Simulation summary

| crystal | symmetry | method | bulk modulus K [GPa] | experiment |
|---|---|---|---|---|
| AuNb$_3$ | Pm$\bar{3}$n | r2SCAN+rVV10 | 199 | - |
| TaNbC2 | P-6m2 | DFT-PBE | 310 | - |
| Ca$_6$O$_2$PbSn | Fm$\bar{3}$m | MACE-MPA-0 (machine-learned potential) | 57 | - |
| Cu$_3$Ir$_3$NiPt$_2$ | P31m | PET-OMat-S (machine-learned potential) | 224 | - |
| Cd$_2$GeLi$_4$S$_8$Sn | Pm | PET-OMAD-S (machine-learned potential) | 39 | - |
| Al$_3$GaSb$_4$ | P$\bar{4}$3m | DFT-PBE | 49 | - |
| Ge$_2$O$_8$SiSn | Imm2 | DFT-PBEsol | 230 | - |
| O$_4$SiSn | Cmmm | DFT-PBEsol | 241 | - |
| KRbHg7 | P3m1 | MACE-MPA-0 (machine-learned potential) | 10 | - |
| In$_2$PSb | R3m | DFT-PBE | 45 | - |
| Al$_3$As$_5$In$_2$ | R3m | DFT-PBEsol | 65 | - |
| Ba$_2$CdFe$_2$O$_6$Sr | C2/m | SevenNet-l3i5 (machine-learned potential) | 78 | - |
| SSe$_3$TaW | P3m1 | PBE+D3(BJ) | 57 | - |
| Ge$_4$Si$_3$Sn | P$\bar{4}$3m | DFT (LDA) | 77 | - |
| Pb$_3$Se$_4$Sn | Pm$\bar{3}$m | DFT (LDA) | 61 | - |
| cubic O$_3$SrTi | - | DFT (LDA) | 203 | bulk modulus 177 GPa (cubic perovskite, resonant ultrasound spectroscopy) |
| zinc-blende HgTe | - | DFT (LDA) | 46 | bulk modulus 42.3 GPa |
| AlN$_6$Sc$_3$Y$_2$ | C2 | PET-OMat-S+D3(BJ) (machine-learned potential) | 172 | - |
| YInAl2O6 | R3 | DFT-PBE | 175 | - |
| Mg$_2$S$_3$Sn | Immm | DFT-PBEsol | 70 | - |
| MgZnSnGeO6 | R3 | SevenNet-l3i5 (machine-learned potential) | 134 | - |
| La2ScS3 | Immm | SevenNet-l3i5 (machine-learned potential) | 90 | - |
| FeNiPt | P3m1 | EAM (force field) | 170 | - |
| Co$_3$Fe$_3$NiPd$_2$ | P31m | MACE-MPA-0 (machine-learned potential) | 166 | - |